First-principles data

Crystal & Space group & Theory & Spin moment per Co atom [Bohr magnetons] & experiment \\
\hline
CoTiO3 & R-3 & MS2 & 2.48 & ordered moment 3.08 μB (ilmenite, for Co, 1.5 K, neutron powder diffraction) \\
tricobalt tetraoxide (Co$_3$O$_4$) & Fd$\bar{3}$m & hybrid DFT (HSE06) & 2.48 & ordered moment 3.26 μB (spinel, for Co, 4.2 K, Co2+ on tetrahedral A sites) \\